First-principles data

Ba vacancy in Ba2AsS3I [Pnma] was studied in the study of a defect (r2SCAN+rVV10, against HSE06's band edges, with one trapped carrier's self-interaction removed), where its energy of formation of the defect with the Fermi energy at the gap centre, in the growth limit that favours it equals 0.77 eV.

Sr$_{23}$CuHf$_{4}$O$_{32}$ [Cm, #8] was studied in r2SCAN0, where its formation energy equals -3.09 eV per atom.

Within HSE06, BaScO$_{3}$ [Pm$\bar{3}$m, #221] is found to have a calculated band gap of 0.00 eV.

Within HSE06+D3, tetradymite-type Sb$_{2}$Te$_{2}$Se is found to have a mean atomic volume of 29.6 Å^3/atom. When it is measured, the volume is 30.32 Å³/atom (302 K, diffraction).

The (10$\bar{1}$) face of Fe$_{2}$Co$_{13}$ [C2/m, #12] was studied in r2SCAN, where its specific surface energy equals 2.73 J m⁻².

Within r2SCAN, AlSiCN [P3m1, #156] (remark: no self-trapped carrier was found) is found to have a self-trapped hole (STH) binding energy of 0.00 eV.

The (11$\bar{2}$4) face of RbZnP [P6$_{3}$/mmc, #194] was studied in r2SCAN, where its specific surface energy equals 0.43 J m⁻².

The point defect F$_{i}$ in ZrMoO$_{5}$ [C2/c, #15] was studied in the study of a defect (r2SCAN, against HSE06's band edges), where its energy of formation of the defect with the Fermi energy at the gap centre, in the growth limit that favours it equals 0.60 eV and its F_i formation energy (E$_{F}$ at midgap, elemental F reference) equals -2.20 eV.

Within r2SCAN+rVV10, Cs$_{2}$GeO$_{2}$ [P$\bar{1}$, #2] is found to have a mean atomic volume of 25.2 Å^3/atom.

The (210) face of alpha-ZrSi was studied in r2SCAN, where its specific surface energy equals 1.57 J m⁻².

Within HSE06, hexagonal GeSb4Te7 [P-3m1] is found to have a calculated E$_{g}$^dir of 0.59 eV and a bandgap calculated with spin–orbit coupling (SOC) of 0.15 eV. Experimentally, GeSb4Te7 (amorphous) has an optical gap of 0.5 eV (film, optical transmission).

Within r2SCAN+rVV10, As$_{2}$Te$_{2}$S [P2$_{1}$/c, #14] is found to have a formation energy of -0.01 eV per atom.

Within r2SCAN+rVV10, KAg$_{3}$Te$_{2}$ [C2/m, #12] is found to have a calculated density of 6.32 g/cm3, an E$_{hull}$ (compound itself excluded from the hull) of -4 meV per atom and a cohesive energy of the solid of 3.01 eV per atom.

The (150) surface of AgPtPS2 [Cmc21] was studied in r2SCAN, where its specific surface energy equals 0.75 J m⁻².

ScBr [R$\bar{3}$m, #166] was studied in r2SCAN+D4 (remark: the magnetic order is undecided), where its magnetization M equals 0.42 Bohr magnetons per atom.

Within HSE06, In$_{2}$AlSb$_{3}$ [I$\bar{4}$m2, #119] is found to have a calculated band gap of 0.85 eV.

A neutral S vacancy in Tl2Pt5S6 [P21/c] was studied in r2SCAN, where its change in total supercell magnetisation on introducing a vacancy equals 0.00 μ_B.

Within HSE06 with spin-orbit coupling where it matters, over all directions, ZnInAsTe [R3m, #160] (carriers: electrons) is found to have a m$_{e}$* of 0.06 m_e.

Within r2SCAN, rock-salt InP [Fm$\bar{3}$m, #225] is found to have an elastic shear modulus of 43 GPa and a tensile modulus of 109 GPa. When InP (F-43m) is measured, the shear modulus is 34 GPa. When InP (zincblende, F-43m) is measured, the Young's modulus is 92 GPa (single crystal, 300 K, any direction within (111) plane, derived from measured elastic constants, ultrasound velocity).

Within r2SCAN, CaCrSi$_{2}$O$_{6}$ [C2/c, #15] is found to have a calculated band gap of 1.01 eV.

The (001) face of YCoAsO [P4/nmm, #129] (slab: large) was studied in RPBE, where its adsorption energy of atomic nitrogen at the GGA-RPBE level equals 0.18 eV, its adsorption energy of atomic oxygen at the GGA-RPBE level equals -2.05 eV and its RPBE adsorption energy difference E$_{ads}$(N) − E$_{ads}$(O) equals 2.226 eV.

cubic SrF$_{2}$ [Fm$\bar{3}$m, #225] was studied in r2SCAN+U+rVV10, where its formation energy equals -4.26 eV per atom. As measured, it has a formation enthalpy of -289 kcal/mol (298 K).

CuTi$_{7}$(CO$_{3}$)$_{16}$ [P$\bar{1}$, #2] was studied in r2SCAN, where its K$_{0}$ equals 37 GPa.

Within r2SCAN+rVV10, interstitial Si in CdZn4Te4Se [Imm2] is found to have a binding energy E$_{b}$ of one inserted Si atom of -3.41 eV, a lattice volume expansion due to a single silicon interstitial of 29.4 Å^3 and a change in the cell's net magnetic moment due to a single silicon interstitial of 0.00 μ_B.

Within r2SCAN+U, ZnVO$_{3}$ [C2/c, #15] is found to have a mean atomic volume of 10.8 Å^3/atom.

Within r2SCAN, Mn$_{7}$GaN$_{2}$ [P4/mmm, #123] is found to have a formation energy of -0.36 eV per atom.

Within r2SCAN, against HSE06's band edges, the point defect Ta$_{Pt}$ in PtN$_{2}$ [Pa$\bar{3}$, #205] is found to have a position of the defect's donor level below E$_{CBM}$ of 1.15 eV, an acceptor energy level E$_{A}$ measured from the top of the valence band of 1.79 eV and a trap depth of the deepest defect level, relative to the nearest band edge of 1.15 eV.

Within r2SCAN, a neutral S vacancy in Ag2Al2Te3S [C2] (S-rich) is found to have a ΔE$_{f}$ of 3.08 eV.

Bi$_{8}$InIr$_{7}$O$_{32}$ [P1, #1] was studied in r2SCANh, where its calculated band gap equals 0.00 eV.

KYSiS$_{4}$ [P2$_{1}$, #4] was studied in HSE06, where its calculated band gap equals 3.87 eV.

MgBe$_{2}$Se$_{3}$ [Cmc2$_{1}$, #36] was studied in r2SCAN+rVV10, where its elastic shear modulus equals 35 GPa and its tensile modulus equals 91 GPa.

The (010) face of Bi$_{12}$NiIn$_{3}$O$_{28}$ [P1, #1] was studied in r2SCAN (remark: may be polar), where its specific surface energy equals 0.61 J m⁻².